Co2RhAl3 (P4/mmm) by r2SCAN meta-GGA (remark: without LO-TO splitting) → highest-frequency Γ mode without LO–TO splitting 405 cm^-1
NbW4 (P-1) by BEEF-vdW → volume 16.5 Å³/atom
PbS2 (Pnnm) by r2SCANh → theoretical minimum vertical band gap 1.763 eV
ordered Ga0.75Al0.25Sb (Amm2), +2.4% [001] uniaxial strain by r2SCAN meta-GGA → theoretical minimum vertical band gap 0.437 eV
ScZn3AlO6 (R3m) by GAM → mh* (harmonic average over directions) 1.179 m_0
Al2Sc2YN5 (Cm) by DFT (PBEsol) → mean high-frequency relative permittivity 8.884, directionally averaged long-wavelength refractive index 2.981
LuZr3N4 (Pm-3m) by DFT-LDA → theoretical energy band gap 0.00 eV
half-Heusler TiPtGe (F-43m) by vdW-DF-C09 → volume 17.5 Å³/atom
CuPtRuNb (Pmmm) by DFT-LDA → volume 13.8 Å³/atom
Bi2Te3-type In2Te3 (R-3m), +2.4% [0001] uniaxial strain by HSE06+D3(BJ) → volume 29.3 Å³/atom [experiment: unstrained In2Te3 (F-43m): volume 35.18 Å³/atom (diffraction)]
PbCoRuO6 (P312), pressurized to 8 GPa by r2SCAN meta-GGA → a 4.948 Å, cell parameter along the c axis 4.550 Å, volumetric mass density 7.971 g/cm^3, mean nearest-neighbour distance 1.905 Å, min. Co–1NN distance 1.863 Å, first-shell Co bond distance (max.) 1.863 Å
Ru2W3Ta (Cmmm) by HSE06 hybrid DFT → theoretical energy band gap 0.00 eV
Zn2Ni5FeC2 (I4/mmm) by PET-OMat-S (machine-learned potential) → modulus of rigidity (Hill average) 76.90 GPa, Young's modulus (Voigt–Reuss–Hill average) 204.5 GPa, highest Γ-point phonon frequency of the simulation cell 795.3 cm^-1, excess enthalpy over a mechanical mixture of Pm-3m Fe3ZnC and Pm-3m Ni3ZnC -2.327 meV per atom, VRH Poisson's ratio 0.330, speed of sound (longitudinal, polycrystalline) 6.183 km/s
SrCaMgPSb (Cmc21) by DD-r2SCANH → theoretical energy band gap 1.84 eV
AgW5 (Cmmm) by BEEF-vdW → density of states within about 0.2 eV of the Fermi energy 0.888 states/eV per atom
SnZn2In3 (P4/mmm), at the lattice parameters of Mg3Zn2Sn by optB86b-vdW → density of states within about 0.2 eV of the Fermi energy 0.402 states/eV per atom
Ba2K2AsP (P-4m2) by DFT (PBEsol) (remark: doubtful) → static dielectric constant κ 10.6
Zn2Hg2CdS5 (Imm2) by DFT (PBEsol) → mh* (harmonic average over directions) 0.198 m_0, modulus of rigidity (Hill average) 21.74 GPa, Young's modulus (Voigt–Reuss–Hill average) 58.87 GPa, VRH Poisson's ratio 0.354, speed of sound (longitudinal, polycrystalline) 4.033 km/s
Mg2Cd4Se3STe2 (C2) by r2SCAN meta-GGA → average electron effective mass 0.15 m_0
ordered Al0.75Ga0.25Te (Pm-3m) by HISS → volume 24.5 Å³/atom
Ag2Sb (Fm-3m) by SevenNet-l3i5 (machine-learned potential) → bulk elastic modulus 64 GPa
NbY6O12 (R-3) by r2SCAN meta-GGA → theoretical energy band gap 0.00 eV
Ba4SeSH4 (Cmmm) by vdW-DF3-opt2 → volume 23.2 Å³/atom
TlY2RbTe4 (P-6m2) by DFT-LDA (remark: doubtful: it includes the strain energy of another functional's geometry) → ΔEf -1.19 eV/atom
alpha-Ti (P6_3/mmc), +5.4% shear deformation between [0001] and [11-20] by r2SCAN meta-GGA → density of states within about 0.2 eV of the Fermi energy 0.985 states/eV per atom, mean Fermi velocity ⟨vF⟩ 2.976 10⁵ m/s, direction-averaged Drude plasma frequency 3.874 eV, directionally averaged resistivity–mean free path product 11.87 10⁻¹⁶ Ω m², strain energy Es 8.556 meV per atom, shear stress σs 2.806 GPa [experiment: unstrained Ti (P63/mmc): plasma energy 2.52 eV (Drude fit by eye to infrared optical constants)]
HfO2 (C2/m) by MS0 → ΔEf -3.67 eV/atom [experiment: HfO2 (phase not stated): formation enthalpy -1147.7 kJ/mol]
InZn2Zr3 (P4/mmm) by r2SCAN meta-GGA → density of states within about 0.2 eV of the Fermi energy 0.812 states/eV per atom
WTa2 (I4/mmm) by PET-OMAD-S (machine-learned potential) → ΔEf -0.08 eV/atom
Zn3STe2 (P3m1) by r2SCAN meta-GGA → average electron effective mass 0.16 m_0
IrBa2O4 (I4/mmm), biaxial ε∥ = +0.5%, (110) plane by PET-MAD-S 1.6 (machine-learned potential) (remark: without LO-TO splitting) → highest-frequency Γ mode without LO–TO splitting 557 cm^-1
CaZrZnGa (F-43m) by MACE-MPA-0 (machine-learned potential) → volume 20.5 Å³/atom
LuSi (Cmcm) by DFT-LDA → density of states within about 0.2 eV of the Fermi energy 0.472 states/eV per atom